Formula & Symmetry & Case & experiment & Method & Remark & Result \\
\hline
GeGa2Te4 & R-3m & at 4.5 GPa & - & rSCAN & - & N(E) within ~0.2 eV of E$_{F}$ 0.437 states/eV per atom \\
rhombohedral C3 Hf2 Pb3 Sn2 & R3m & - & - & DFT-LDA & - & N(E) within ~0.2 eV of E$_{F}$ 0.515 states/eV per atom \\
orthorhombic As1 Ge2 Sn1 & Pmm2 & - & - & DFT (PBE) & - & N(E) within ~0.2 eV of E$_{F}$ 0.392 states/eV per atom; mean Fermi velocity ⟨v$_{F}$⟩ 9.604 10⁵ m/s \\
ZrVSiGe & Pmm2 & at 10 GPa & - & PW91 & - & N(E) within ~0.2 eV of E$_{F}$ 0.519 states/eV per atom \\
1T-MoTe2 & P-3m1 & at 1 GPa & - & rev-vdW-DF2 & - & N(E) within ~0.2 eV of E$_{F}$ 0.396 states/eV per atom; mean Fermi velocity ⟨v$_{F}$⟩ 3.380 10⁵ m/s; H − H(2H, trigonal prismatic) 170.9 meV per atom \\
rhombohedral C1 Cr1 N1 Zr1 & R3m & under biaxial strain of -1.5% in the (0001) plane, other dimensions fixed & - & r2SCAN+rVV10 & not the ground state & N(E) within ~0.2 eV of E$_{F}$ 0.281 states/eV per atom; mean Fermi velocity ⟨v$_{F}$⟩ 3.966 10⁵ m/s; spin polarisation of the electronic states near the Fermi level 55.77 %; highest spin magnetic moment among all atomic sites 2.697 μ_B \\
IrAl & Pm-3m & on the lattice of NiAl & - & rev-vdW-DF2 & - & N(E) within ~0.2 eV of E$_{F}$ 0.191 states/eV per atom; mean Fermi velocity ⟨v$_{F}$⟩ 5.608 10⁵ m/s; isotropic shear modulus μ (Hill approximation) 163.9 GPa; isotropic Young's modulus in the Voigt–Reuss–Hill (VRH) scheme 434.7 GPa; C11 568.7 GPa; C12 340.9 GPa \\
cubic IrO$_{2}$ (iridium(IV) oxide) & Fm$\bar{3}$m & lattice parameters set to HfO$_{2}$ values & - & revPBE & - & N(E) within ~0.2 eV of E$_{F}$ 0.471 states/eV per atom; mean Fermi velocity ⟨v$_{F}$⟩ 4.656 10⁵ m/s; highest spin magnetic moment among all atomic sites 0.000 μ_B \\
TiNb2MoN4 & P3m1 & +0.5% biaxial strain in the (11-20) plane & - & revPBE & - & N(E) within ~0.2 eV of E$_{F}$ 0.392 states/eV per atom \\
hcp elemental iron & - & - & Fe (Im-3m): shear modulus = 80 GPa (99.9+% purity), Young's modulus = 212 GPa (polycrystal, 293 K, flexural resonance) & DFT (PBEsol) & - & N(E) within ~0.2 eV of E$_{F}$ 1.207 states/eV per atom; mean Fermi velocity ⟨v$_{F}$⟩ 3.713 10⁵ m/s; structural energy difference ΔE relative to the bcc phase -7.78 meV per atom; isotropic shear modulus μ (Hill approximation) 207.9 GPa; isotropic Young's modulus in the Voigt–Reuss–Hill (VRH) scheme 516.0 GPa \\
monoclinic Ge2 Pt5 Ru1 Si1 & Pm & (100) plane strained biaxially by -2% & - & DFT (PBEsol) & - & N(E) within ~0.2 eV of E$_{F}$ 0.570 states/eV per atom \\
trigonal Co2 Fe3 Pt1 & P$\bar{3}$m1 & +3.38% [11$\bar{2}$0]/[0001] shear strain & - & DFT (PBEsol) & - & N(E) within ~0.2 eV of E$_{F}$ 1.028 states/eV per atom; spin polarisation of the electronic states near the Fermi level -72.54 %; highest spin magnetic moment among all atomic sites 2.737 μ_B; strain energy 0.947 meV per atom; σ$_{shear}$ 0.813 GPa \\
RuNi2Si6 & P-3m1 & - & - & DFT (PBEsol) & - & N(E) within ~0.2 eV of E$_{F}$ 0.245 states/eV per atom \\
layered perovskite Sr$_{2}$MoO$_{4}$ & - & 4 GPa & - & DFT (PBE) & - & N(E) within ~0.2 eV of E$_{F}$ 0.337 states/eV per atom \\
monoclinic Ni1 Pt2 Si4 Ti1 & Pm & (010) plane strained biaxially by +2.4% & - & DFT (PBEsol) & - & N(E) within ~0.2 eV of E$_{F}$ 0.647 states/eV per atom; strain energy 9.557 meV per atom; mean in-plane stress (negative in compression) 3.814 GPa \\
hcp lutecium & - & - & - & DFT (PBEsol) & - & N(E) within ~0.2 eV of E$_{F}$ 1.645 states/eV per atom; mean Fermi velocity ⟨v$_{F}$⟩ 3.031 10⁵ m/s \\
L12 Pt3Fe & Pm-3m & - & ordered moment = 3.3 μB (Cu3Au type, for Fe, 0 K, saturation moment) & SCAN & not the ground state & N(E) within ~0.2 eV of E$_{F}$ 0.807 states/eV per atom; mean Fermi velocity ⟨v$_{F}$⟩ 4.171 10⁵ m/s; spin polarisation of the electronic states near the Fermi level -17.15 %; highest spin magnetic moment among all atomic sites 3.535 μ_B \\
K2AgMnF6 & Fm-3m & - & - & DFT (PBEsol) & - & N(E) within ~0.2 eV of E$_{F}$ 0.219 states/eV per atom; spin polarisation of the electronic states near the Fermi level 100 %; highest spin magnetic moment among all atomic sites 3.758 μ_B \\
rhombohedral I1 N1 Na1 Ti1 & R3m & - & - & revPBE & - & N(E) within ~0.2 eV of E$_{F}$ 0.335 states/eV per atom; mean Fermi velocity ⟨v$_{F}$⟩ 1.791 10⁵ m/s; spin polarisation of the electronic states near the Fermi level 93.36 %; highest spin magnetic moment among all atomic sites 0.931 μ_B \\
hexagonal In1 Sn1 & P6$_{3}$/mmc & - & - & DFT (PBE) & - & N(E) within ~0.2 eV of E$_{F}$ 0.494 states/eV per atom \\
monoclinic C5 Nb2 Ta3 & C2/m & (001) plane strained biaxially by +2.4% & - & DFT (PBE) & - & N(E) within ~0.2 eV of E$_{F}$ 0.346 states/eV per atom; strain energy 25.90 meV per atom; mean in-plane stress (negative in compression) 14.79 GPa \\
orthorhombic Na1 Sn2 & Fmmm & - & - & DFT (PBE) & - & N(E) within ~0.2 eV of E$_{F}$ 0.432 states/eV per atom; mean Fermi velocity ⟨v$_{F}$⟩ 9.085 10⁵ m/s; energy per atom referenced to the I4/mmm structure 16.69 meV per atom \\
CsCl-type LuAu & - & (001) plane strained biaxially by +1% & - & DFT (PBEsol) & - & N(E) within ~0.2 eV of E$_{F}$ 0.486 states/eV per atom; mean Fermi velocity ⟨v$_{F}$⟩ 7.102 10⁵ m/s; mean in-plane stress (negative in compression) 0.426 GPa \\
MgCu2-type LuAl$_{2}$ & - & (001) plane strained biaxially by -0.75% & - & DFT (PBE) & - & N(E) within ~0.2 eV of E$_{F}$ 0.589 states/eV per atom; strain energy 1.384 meV per atom; mean in-plane stress (negative in compression) -1.549 GPa \\